GaBPSb (P3m1), +3% biaxial strain in the (0001) plane by GGA-PBE → computed band-gap energy 0.45 eV
TaNbC2 (P4/mmm) by LDA → bulk modulus K 347 GPa
LiPt5 (P6/mmm, No. 191) by r²SCAN → average DOS within approximately ±0.2 eV of the Fermi level 0.627 states/eV per atom, G_H 72.68 GPa, Young's modulus (Voigt–Reuss–Hill average) 192.0 GPa, C11 245.5 GPa, C12 118.2 GPa, C13 129.4 GPa
PdTe2 (P-3m1, No. 164), ε = -4.5% along [11-20], all other strain components zero by GGA-PBEsol → electron-phonon coupling parameter 0.448, mean free path of electrons at room temperature 9.554 nm [observed: unstrained PdTe2 (P-3m1): electron–phonon coupling constant 0.59 (polycrystal, by McMillan's formula, McMillan formula with mu* = 0.13)]
AuIn2 (Fm-3m, No. 225), uniaxial [110] strain of -2% by GGA-PBEsol → average DOS within approximately ±0.2 eV of the Fermi level 0.348 states/eV per atom, mean carrier speed at the Fermi energy 11.26 10⁵ m/s, direction-averaged ω_p 7.422 eV, bulk resistivity × MFP, directional mean 11.03 10⁻¹⁶ Ω m², strain-induced change in total energy 1.674 meV/atom, longitudinal stress in uniaxial tension (+) or compression (−) -1.209 GPa
zinc-blende BN, +3% biaxial strain parallel to (110) by GGA-PBEsol → mean atomic volume 6.2 Å³ per atom [observed: unstrained BN (F-43m): volume 5.91 Å³/atom (diffraction)]
B2 AlIr (Pm-3m) by GGA-PBEsol → bulk modulus K 249 GPa
SrHgO2 (R-3m), +1.5% biaxial strain in the (0001) plane by GGA-PBEsol → G_H 15.85 GPa, Young's modulus (Voigt–Reuss–Hill average) 43.53 GPa, C11 73.79 GPa, C12 29.32 GPa, C13 45.96 GPa
GaAlPSb (P3m1, No. 156) by GGA-PBE → ΔE_f -0.28 eV per atom
cubic perovskite NaZnF3 by GGA-PBE → ΔE_f -2.47 eV per atom [observed: NaZnF3 (Pnma): formation enthalpy -1341 kJ/mol (powder, 298 K, quantitative DTA of the reaction NaF + ZnF2)]
GaB3As4 (P-43m, No. 215) by TPSS → mean atomic volume 16.1 Å³ per atom
ZrTi2N3 (I4/mmm) by GGA-PBE → average DOS within approximately ±0.2 eV of the Fermi level 0.372 states/eV per atom
α-GeTe (R3m), +3% biaxial strain in the (11-20) plane by RPBE → mean atomic volume 30.8 Å³ per atom [observed: unstrained GeTe (Fm-3m): volume 26.81 Å³/atom (diffraction)]
NbSiC (P4/nmm, No. 129) by GGA-PBEsol → ΔE_f -0.16 eV per atom
Mo (Im-3m) by LDA → mean atomic volume 15.0 Å³ per atom [observed: volume 15.58 Å³/atom (diffraction)]
HfMoC (R3m, No. 160) by PET-OMAD-S (machine-learned potential) → mean atomic volume 13.9 Å³ per atom